Y<sub>2</sub>GaAl<sub>3</sub>N<sub>6</sub> (P3m1, No. 156) by LDA -> calculated bandgap energy 0.51 eV
monoclinic HfO<sub>2</sub> (P2<sub>1</sub>/c, No. 14), (010)-plane biaxial strain: +0.5% by HSE06@PBE -> calculated bandgap energy 5.87 eV; vs lab value: unstrained HfO2 (monoclinic, P21/c): band gap = 5.7 eV
SnGe<sub>7</sub> (P3m1, No. 156), (0001)-plane biaxial strain: +1.5% by HSE03 (remark: doubtful: the step to a band edge, which was taken from another method's bands, may not hold here) -> calculated bandgap energy 0.00 eV; vs lab value: SnGe7 (alloy, Fd-3m): band gap = 0.49 eV (film, 4 K, photoluminescence peak)
Zr<sub>2</sub>S<sub>3</sub>Se (P3m1, No. 156), at the lattice parameters of Sn<sub>2</sub>S<sub>3</sub>Se by r²SCAN+rVV10 -> calculated bandgap energy 0.92 eV
GaBP<sub>2</sub> (R3m, No. 160), (0001)-plane biaxial strain: -1.6% by PBE -> calculated bandgap energy 0.24 eV
Cd<sub>2</sub>InGa<sub>3</sub>O<sub>8</sub> (R-3m, No. 166), (0001)-plane biaxial strain: +2.4% by HSE06@PBE -> calculated bandgap energy 2.73 eV
hexagonal Ge2Sb2Te5 (P-3m1), -3% biaxial strain in the (0001) plane, other dimensions held by HSE06 (remark: doubtful: the run may have ended in a false, metastable or unconverged electronic or spin state) -> calculated bandgap energy 0.00 eV; vs lab value: unstrained Ge2Sb2Te5 (hexagonal, P-3m1): optical gap = 0.5 eV
BaSr<sub>3</sub>Al<sub>2</sub>Nb<sub>2</sub>O<sub>12</sub> (I4mm, No. 107) by PBEsol -> calculated bandgap energy 0.51 eV
Hf<sub>3</sub>Nb<sub>2</sub>N<sub>5</sub> (R-3m, No. 166) by rev-vdW-DF2 -> calculated bandgap energy 0.00 eV
WMoO<sub>6</sub> (Amm2, No. 38) by HSE06@PBE -> calculated bandgap energy 1.81 eV
HfZrTi<sub>2</sub>O<sub>8</sub> (Pmm2, No. 25), 7.5 GPa by PBE -> calculated bandgap energy 2.33 eV
B1 NaF, 8 GPa by PBE+D3 -> calculated bandgap energy 7.35 eV; vs lab value: NaF (Fm-3m) at ambient pressure: band gap = 11.5 eV
TiMo<sub>3</sub>N<sub>4</sub> (P2/m, No. 10), (001)-plane biaxial strain: +0.8% by r²SCAN -> calculated bandgap energy 0.00 eV
VSeTe (P-3m1, No. 164), ordered, space group P-3m1, 25% unlike pairs by PBE+D3(BJ) -> calculated bandgap energy 0.00 eV
Sr<sub>2</sub>HfZrO<sub>6</sub> (I4/m, No. 87) by HSE06 -> calculated bandgap energy 5.36 eV
hexagonal WSi<sub>2</sub> by HSE03 -> calculated bandgap energy 0.34 eV; vs lab value: WSi2 (hexagonal, P6222): band gap = 0.4 eV (film, from temperature dependence of resistivity, resistivity versus temperature)
Mg<sub>2</sub>Cd<sub>4</sub>Se<sub>3</sub>Te<sub>3</sub> (P3m1, No. 156) by PBEsol -> calculated bandgap energy 0.48 eV
W<sub>2</sub>MoSi<sub>6</sub> (C222, No. 21), (001)-plane biaxial strain: +3% by PBE -> calculated bandgap energy 0.00 eV
Ge<sub>3</sub>Si<sub>3</sub>N<sub>8</sub> (Pm, No. 6), +1.5% [100] uniaxial strain, lateral dimensions fixed by HSE06@PBE -> calculated bandgap energy 4.69 eV
O3-NaScO<sub>2</sub>, (0001)-plane biaxial strain: +3% by rSCAN -> calculated bandgap energy 4.50 eV
KLaZr<sub>2</sub>O<sub>6</sub> (Pmm2, No. 25) by r²SCAN -> calculated bandgap energy 3.77 eV
MoSeTe (P-6m2, No. 187), shear strain of +5.4% between the [11-20] and [1-100] directions by r²SCAN -> calculated bandgap energy 0.18 eV
VWS3Te (P3m1, no. 156) by PBE+D3(BJ) -> calculated bandgap energy 0.00 eV
B1 LaP, shear strain of +3.6% between the [110] and [001] directions by AM05 -> calculated bandgap energy 0.00 eV